| Crystal | Space group | Case | experiment | Theory | Remark | Theoretical band gap [eV] |
|---|---|---|---|---|---|---|
| AlInN2 | I-42d | under uniaxial strain of -1% in the [001] direction | Al0.5In0.5N (alloy, wurtzite, P63mc): optical gap = 2.56 eV (film, sputtered on sapphire, degenerate n-type 10^20-10^21 cm-3, Burstein-Moss shifted) | HSE06 hybrid DFT | - | 2.53 |
| Hf4CN | I-4m2 | - | - | OFR2 | - | 0.00 |
| SnTiZrS6 | P3m1 | under uniaxial strain of -1% in the [11-20] direction | - | mTASK | doubtful: the differences between the cells may be largely numerical noise or rounding | 1.18 |
| AlGaInBSb4 | P222 | - | - | DFT-LDA | - | 0.00 |
| Zn2IrMg | I4/mmm | - | - | HSE06 hybrid DFT | - | 0.00 |
| Zn3PbS2Se2 | Pm | - | - | HISS | - | 2.04 |
| Cs2YbCl4 | I4/mmm | +1.5% biaxial strain in the (001) plane, other dimensions held | - | r2SCAN50 | - | 6.93 |
| Sb2S2Te | Cm | - | - | r2SCAN0 | - | 1.40 |
| 1T-HfS2 | - | under uniaxial strain of -4.5% in the [11-20] direction | unstrained HfS2 (P-3m1): band gap = 1.96 eV (indirect) | HSE06+D3(BJ) | - | 1.35 |
| PdSeO3 | P21/m | under biaxial strain of -0.8% in the (001) plane | PdSeO3 (P21/m): optical gap = 2.71 eV (nanostructure, 2 layers, UV-vis absorption) | HSE06 hybrid DFT | - | 2.76 |
| BaCo2Sb2 | I4/mmm | - | - | DFT (PBEsol) | - | 0.00 |
| Pb2HfZrO6 | P1 | at 6 GPa | - | rev-vdW-DF2 | - | 2.29 |
| MoNbTe4 | P-6m2 | - | - | r2SCAN meta-GGA | - | 0.00 |
| TiGeO4 | Cmmm | - | - | TPSSh | - | 2.28 |
| MgCd3SeTe3 | P3m1 | -1.5% uniaxial strain along [11-20] | - | HSE06 hybrid DFT | - | 1.35 |
| GaTl2NaF6 | P-3m1 | - | - | HSE06 hybrid DFT | - | 6.10 |
| TiO2 | P3221 | - | TiO2 (anatase, I41/amd): band gap = 3.2 eV (bulk value) | mTASK | - | 4.45 |
| Al4GaN2P3 | I-4m2 | under biaxial strain of -1.2% in the (001) plane | - | Hartree-Fock | - | 6.30 |
| Al5InSb6 | C222 | - | - | DD-RSH-CAM | - | 1.74 |
| In2AlP2As | I-4m2 | -1.6% biaxial strain in the (001) plane | - | r2SCAN meta-GGA | - | 1.39 |
| Co4P4SeS3 | R3 | under biaxial strain of +2.4% in the (10-10) plane | - | GW (G0W0@r2SCAN) | - | 1.72 |
| ZnCu2GeTe3S | Cm | - | - | TM | - | 0.00 |
| AlGa3P4 | Amm2 | at the lattice parameters of Ga3AlAs4 | - | HSE06 hybrid DFT | - | 1.95 |
| Ni2CuTi | I4/mmm | - | - | vdW-DF-cx | - | 0.00 |
| YLiSe2 | R3m | - | - | HSE06 hybrid DFT | - | 2.49 |
| Cd3HgO4 | Pmmm | - | - | r2SCAN+D3(BJ)+SOC | - | 0.00 |
| CdLiKSe2 | I-4m2 | at the lattice parameters of KLiMgSe2 | - | DFT (PBEsol) | - | 1.36 |
| Rh2CaBaGe2 | P4mm | - | - | DFT (PBEsol) | - | 0.00 |
| WCo2Si3 | P-4m2 | - | - | DFT (PBEsol) | doubtful: the gap is so narrow that the bands may be crossed or inverted | 0.10 |
| BiRbOTe | R3m | - | - | r2SCAN meta-GGA | - | 1.45 |
| Pb3S2Se | P4/mmm | - | - | HSE06 hybrid DFT | - | 0.75 |
| CdZnO2 | P-4m2 | - | - | HSE06 hybrid DFT | - | 1.25 |